Simulation summary

Crystal, Theory, Calculated minimum direct energy gap [eV], experimental value
monoclinic Ba2BiTaO6, HSE06, 3.523, "Ba2BiTaO6 (R-3): band gap = 3.2 eV (film, 40 nm, optical absorption)"